Calculated properties

Compound & Space group & Case & Method & Remark & Result & expt. \\
\hline
orthorhombic MgZrRh (001) & Pnma, orthorhombic & t_film = 4.1 Å & PBEsol & - & density of states within about 0.2 eV of the Fermi level 0.911 states/eV per atom & - \\
cubic MnFeAl2 & Fm-3m, cubic & point defect Fe_Al⁰, 32-atom simulation cell & PBEsol & doubtful & net spin moment of the cell 22.52 μB & - \\
tetragonal La2AgAu3Sn4 & P-4m2, tetragonal & point defect V_La⁰, 30-atom simulation cell & N12 & - & density of states within about 0.4 eV of the Fermi level 0.496 states/eV per atom & - \\
ScAlO3 & - & (010)-oriented film, roughly 8 angstroms thick, using the ordered phase's crystallographic axes, outermost scandium atoms replaced by yttrium & HSE06 & - & ionization energy 5.7 eV & - \\
orthorhombic LiNb3O8 & Cmcm, orthorhombic & point defect Pt_Li, 1-in-4 replacement & PBEsol & - & substitution energy 4.8 eV & - \\
RbGeSbBr6 & P312 & (11-20) surface, 3.6 Å film & PBEsol+D3(BJ) & doubtful: it includes the strain energy of another functional's geometry & surface energy 0.3 J/m2 & - \\
monoclinic Hf5S5Se3Te2 & Cm, monoclinic & point defect Te_Se⁰ (site 3 of 3), 30-site supercell, all Δμ = 0 relative to the elemental phases & optB88-vdW & doubtful: it includes the strain energy of another functional's geometry & formation energy 1.0 eV & - \\
triclinic HgVO3 & P-1, triclinic & 2D form, 1 layer thick & HSE06+D3(BJ) & - & ionization energy 8.3 eV & - \\
tetragonal WRhPt & I4mm, tetragonal & - & LDA & doubtful: it includes the strain energy of another functional's geometry & formation energy -0.3 eV/atom & - \\
monoclinic GeSiO4 & Cm, monoclinic & point defect B_Ge, dopant: B, 25% & HSE06@PBE & - & calculated widest gap near the Fermi level 4.652 eV; calculated gap between filled and empty levels 1.859 eV; net spin moment of the cell 1 μB; largest spin moment on one atom 0.260 μB & - \\
MgLa3Zn4 & R-3m & (10-10) surface, 5.8 Å film & HSE06 & - & work function 3.1 eV & - \\
orthorhombic GaAlSb2 (100) & Pmn21, orthorhombic & t_film = 4.3 Å & PBEsol & - & ionization energy 5.2 eV & - \\
hexagonal CoNi (11-20) & P-6m2, hexagonal & t_film = 3.7 Å & LDA & doubtful: it includes the strain energy of another functional's geometry & surface energy 3.1 J/m2 & - \\
AgCuNiSn & P21/m & - & HSE06 & - & density of states within about 0.2 eV of the Fermi level 0.294 states/eV per atom & - \\
rhombohedral YZnAsO (11-20) & R-3m, rhombohedral & t_film = 3.9 Å & HISS & - & calculated band gap 2.5 eV & bulk YZnAsO (P4/nmm): band gap 1.9 eV (optical) \\
monoclinic CaRuZn & C2/m, monoclinic & point defect Mg_Ca, 1-in-12 replacement & HSE06 & - & density of states within about 0.4 eV of the Fermi level 0.427 states/eV per atom & - \\
cubic Cu3AsS4 & P-43m, cubic & point defect Ag_As, 1-in-4 replacement & HSE06 & doubtful: it includes the strain energy of another functional's geometry & substitution energy 2.1 eV & - \\
BaVS2O8 & R-3 & W substituting for V, 1 in 4 & r2SCAN & doubtful: the run may have ended in a false, metastable or unconverged electronic or spin state & calculated widest gap near the Fermi level 1.489 eV; calculated gap between filled and empty levels 0.000 eV & - \\
tetragonal IrCo (001) & I41/amd, tetragonal & t_film = 9.3 Å & HSE06 & - & net magnetic moment 1.2 μB/atom & - \\
monoclinic GaAl5P4As2 & Cm, monoclinic & - & r2SCAN & - & lattice constant a 14.52 Å; lattice constant b 3.908 Å; lattice constant c 9.328 Å; β of the conventional cell 105.8 ° & - \\
tetragonal Ti3MoRu2 & P4/mmm, tetragonal & - & PBEsol & without LO-TO splitting & highest zone-center phonon frequency 348 cm-1 & - \\
hexagonal CaAuAl (10-10) & P-62m, hexagonal & t_film = 6.2 Å & PBEsol & - & work function 2.8 eV & - \\
rhombohedral Rb2ScInCl6 & R-3, rhombohedral & point defect V_Cl⁰, 30-atom simulation cell & r²SCAN+D3(BJ)-ATM & - & net spin moment of the cell 1 μB; largest spin moment on one atom 0.245 μB & - \\
cubic ZrNbMn2 (110) & Fm-3m, cubic & t_film = 6.5 Å & MS-PBEl & - & density of states within about 0.2 eV of the Fermi level 0.988 states/eV per atom; spin polarisation near the Fermi level -38.70 %; largest spin moment on one atom 2.949 μB & - \\
Ta2WS5Se & Cm & Te substituting for S (site 3 of 3), 1 in 20 & r²SCAN+D3(BJ) & - & density of states within about 0.4 eV of the Fermi level 0.493 states/eV per atom & - \\
hexagonal YRh2Sn & P63/mmc, hexagonal & point defect V_Sn⁰, 32-site supercell, all Δμ = 0 relative to the elemental phases & r²SCAN+SOC & doubtful: it includes the strain energy of another functional's geometry & formation energy 3.6 eV & - \\
In3AgGa4S8 & P4/m & - & PBEsol & - & volume 22 Å³/atom & - \\
monoclinic TiS3 & P21/m, monoclinic & point defect Rh_S (site 2 of 3), 1-in-24 replacement & HSE06+D3(BJ) & - & calculated widest gap near the Fermi level 0.379 eV; calculated gap between filled and empty levels 0.379 eV; net spin moment of the cell 1 μB; largest spin moment on one atom 0.772 μB & undoped TiS3 (P21/m): band gap 0.9 eV (77 K, photocurrent spectroscopy) \\
SrAu2AgGe & - & (010)-oriented film, ~9 Å thick ({100} of the parent tetragonal lattice) & SOGGA & - & density of states within about 0.2 eV of the Fermi level 0.432 states/eV per atom & - \\
fluorite-type NiSi2 & - & point defect V_Si⁰, 24-atom supercell, Si-rich conditions & PET-OMAD-S (machine-learned potential) & - & formation energy 0.7 eV & - \\
monoclinic TaMoS3Se & Cm, monoclinic & - & HSE06+D3(BJ) & - & density of states within about 0.2 eV of the Fermi level 0.335 states/eV per atom & - \\
monoclinic Al2NP & Cm, monoclinic & point defect Ge_P (site 1 of 2), 1-in-8 replacement & PBEsol & doubtful & net spin moment of the cell 0.231 μB; largest spin moment on one atom 0.048 μB & - \\